Computed values

Compound & Space group & System & experiment & Theory & Result \\
\hline
PdCuCoSn & F-43m & at 5 GPa & - & PBEsol & cell parameter a 6.045 Å; mass per unit volume 10.45 g/cm3; average distance from each atom to its closest neighbor 2.618 Å; ⟨d⟩ from the Co site to its 8 NNs 2.618 Å \\
LiNbO3 & C2/m & -1% biaxial strain in the (001) plane & unstrained LiNbO3 (trigonal 3m, R3c): density = 4.64 g/cm³ (single crystal) & PBE & cell parameter a 5.040 Å; b 9.662 Å; cell parameter along the c axis 5.142 Å; mass per unit volume 3.993 g/cm3; average distance from each atom to its closest neighbor 1.976 Å; shortest O nearest-neighbour distance 1.951 Å \\
pyrochlore Sc2Si2O7 & Fd-3m & at 6 GPa & Sc2Si2O7 (Fd-3m) at ambient pressure: a = 9.287 Å (powder, X-ray diffraction); Sc2Si2O7 (pyrochlore, Fd-3m) at ambient pressure: density = 4.28 g/cm³ & PBEsol & cell parameter a 9.223 Å; mass per unit volume 4.370 g/cm3; average distance from each atom to its closest neighbor 1.832 Å; ⟨d⟩ from the Sc site to its 2 NNs 1.997 Å \\
TaWS$_{2}$Se$_{2}$ & #156 & +0.75% [11-20] uniaxial strain & - & PBE+D3(BJ) & cell parameter a 3.291 Å; cell parameter along the c axis 12.34 Å; mass per unit volume 8.376 g/cm3; average distance from each atom to its closest neighbor 2.478 Å; shortest S nearest-neighbour distance 2.424 Å; longest S bond length in the first coordination shell 2.455 Å \\
InGa$_{2}$P$_{3}$ & #156 & -2.4% equibiaxial strain in (11-20) & - & PBE & cell parameter a 3.943 Å; cell parameter along the c axis 9.597 Å; mass per unit volume 4.378 g/cm3; average distance from each atom to its closest neighbor 2.374 Å; shortest Ga nearest-neighbour distance 2.338 Å; longest Ga bond length in the first coordination shell 2.420 Å \\
SnPb$_{2}$S$_{3}$ & #139 & - & - & PBE & cell parameter a 4.216 Å; cell parameter along the c axis 17.88 Å; mass per unit volume 6.577 g/cm3; average distance from each atom to its closest neighbor 2.942 Å; shortest S nearest-neighbour distance 2.921 Å; longest S bond length in the first coordination shell 3.054 Å \\
hcp Ru & P63/mmc & - & a = 2.7, c = 4.27 Å (hcp, 293 K), density = 12.45 g/cm³ (wrought metal) & PBEsol & cell parameter a 2.690 Å; cell parameter along the c axis 4.251 Å; mass per unit volume 12.60 g/cm3; average distance from each atom to its closest neighbor 2.632 Å; shortest Ru nearest-neighbour distance 2.632 Å; longest Ru bond length in the first coordination shell 2.690 Å \\
CdSn$_{3}$S$_{2}$Se$_{2}$ & #166 & - & - & LDA & cell parameter a 4.047 Å; cell parameter along the c axis 39.30 Å; mass per unit volume 6.172 g/cm3; average distance from each atom to its closest neighbor 2.831 Å; shortest Sn nearest-neighbour distance 2.847 Å; longest Sn bond length in the first coordination shell 2.925 Å \\
sapphire (Al$_{2}$O$_{3}$) & - & under 10 GPa & Al2O3 (R-3c) at ambient pressure: density = 3.96 g/cm³ (ceramic, sintered); Al2O3 (α (corundum), R-3c) at ambient pressure: a = 4.759 Å & PBEsol & cell parameter a 4.717 Å; cell parameter along the c axis 12.84 Å; mass per unit volume 4.107 g/cm3; average distance from each atom to its closest neighbor 1.838 Å; shortest O nearest-neighbour distance 1.838 Å; longest O bond length in the first coordination shell 1.950 Å \\
PbSn$_{4}$SeTe$_{4}$ & #107 & - & - & PBE & cell parameter a 4.518 Å; cell parameter along the c axis 32.08 Å; mass per unit volume 6.449 g/cm3; average distance from each atom to its closest neighbor 3.041 Å \\
ordered HfS$_{1.5}$Se$_{0.5}$ & #156 & - & - & PBE+D3(BJ) & cell parameter a 3.628 Å; cell parameter along the c axis 11.68 Å; mass per unit volume 6.637 g/cm3; average distance from each atom to its closest neighbor 2.557 Å \\
Ga$_{4}$SbAs$_{2}$P & #111 & - & - & PBEsol & cell parameter a 5.722 Å; cell parameter along the c axis 5.714 Å; mass per unit volume 5.160 g/cm3; average distance from each atom to its closest neighbor 2.440 Å \\
InAuAl2P4 & Pmm2 & - & - & PBEsol & cell parameter a 3.890 Å; b 7.614 Å; cell parameter along the c axis 5.835 Å; mass per unit volume 4.705 g/cm3; average distance from each atom to its closest neighbor 2.384 Å; shortest P nearest-neighbour distance 2.355 Å \\
InAsO$_{4}$ & #152 & +0.8% equibiaxial strain in (0001) & - & PBEsol & cell parameter a 5.096 Å; cell parameter along the c axis 12.11 Å; mass per unit volume 4.640 g/cm3; average distance from each atom to its closest neighbor 1.773 Å; shortest O nearest-neighbour distance 1.720 Å; longest O bond length in the first coordination shell 1.720 Å \\
Ta2Se5 & Cmmm & at 1 GPa & - & PBE & cell parameter a 5.144 Å; b 15.42 Å; cell parameter along the c axis 4.990 Å; mass per unit volume 6.347 g/cm3; average distance from each atom to its closest neighbor 2.507 Å; shortest Ta nearest-neighbour distance 2.470 Å \\
Co2NiAg & P3m1 & +1% uniaxial strain along [0001] & - & PBEsol & cell parameter a 2.570 Å; cell parameter along the c axis 17.00 Å; mass per unit volume 9.713 g/cm3; average distance from each atom to its closest neighbor 2.471 Å; shortest Ag nearest-neighbour distance 2.570 Å; longest Ag bond length in the first coordination shell 2.765 Å \\